Task: estimate the r²SCAN result for Ca substituting for Sc in delafossite ScCuO2 (R-3m) (1 in 7).
Answer: total spin moment m_s of the cell 1 Bohr magnetons and max. atomic spin moment m_s 0.136 Bohr magnetons

Task: estimate the HSE12s result for a neutral Ti vacancy (V_Ti) (site 4 of 4) in Al9NiRu2Ti4 (P4mm) (32-atom cell).
Answer: electronic density of states near the Fermi level (within about 0.4 eV) 0.467 states/eV per atom

Task: estimate the PBEsol result for the (010) face of SnPb2Se3 (Cmmm) (9.1 Å film).
Answer: theoretical min. direct gap 0.160 eV
Measurements on SnPb2Se3 (alloy, Fm-3m) find a band gap of 0.1 eV (film, doped, 2 K, infrared Landau-level magneto-spectroscopy).

Task: estimate the PBEsol+U result for the (110) face of Ni2La2O5 (P42/m) (9.3 Å film).
Answer: IP 3.0 eV

Task: estimate the WC result for the (10-10) face of Au6SrBa2 (P6/mmm) (7.1 Å film) (remark: doubtful: it includes the strain energy of another functional's geometry).
Answer: surface formation energy 0.9 J m⁻²

Q: What does r2SCAN+rVV10 give for the (010) surface of PdNiSn4 (P21/c) (7.0 Å film) (remark: doubtful: the cells may differ in a second way, such as a distortion that only some of them made, so their differences needn't come from the stated change)?
A: The work function is 4.3 eV.

Task: estimate the HSE06 result for the (11-20) face of InAgAu2Co (P3m1) (8.7 Å film).
Answer: net spin moment 0.4 μB per atom

Task: estimate the HISS result for the (100) face of Bi2CuU (P4/nmm) (4.5 Å film) (remark: not the ground state).
Answer: net spin moment 0.7 μB per atom